DFT results

1. YAl2Sn in P4/mmm: DFT-r2SCAN cell volume per atom 21 Å³ per atom
2. FeOF (iron oxyfluoride) in Pmc2_1: r²SCAN+U cell volume per atom 11 Å³ per atom
3. La2Ir3Ga5 in Ibam: DFT-r2SCAN cell volume per atom 19 Å³ per atom
4. Zr7Co2Rh2 in Imm2: DFT-r2SCAN cell volume per atom 19 Å³ per atom
5. Zr(IO3)4 in P4/n: r²SCAN+rVV10 cell volume per atom 15 Å³ per atom [lab value: volume = 15.47 Å³/atom (diffraction)]
6. Cs2Sc2PaS6 in C2/m: r²SCAN+rVV10 cell volume per atom 29 Å³ per atom
7. C7H7NO6Zn in C2/c: r²SCAN+rVV10 cell volume per atom 9 Å³ per atom [lab value: volume = 9.58 Å³/atom (296 K, diffraction)]
8. BaAcON in Pca2_1: r²SCAN+rVV10 cell volume per atom 24 Å³ per atom
9. Ta7B4C4 in Immm: DFT-r2SCAN cell volume per atom 11 Å³ per atom
10. AgIn2Ga in Amm2: DFT-r2SCAN cell volume per atom 22 Å³ per atom
11. RbOsHBr6 in P1: r²SCAN+rVV10 cell volume per atom 30 Å³ per atom
12. Sc8HfZr2 in C2/m: DFT-r2SCAN cell volume per atom 24 Å³ per atom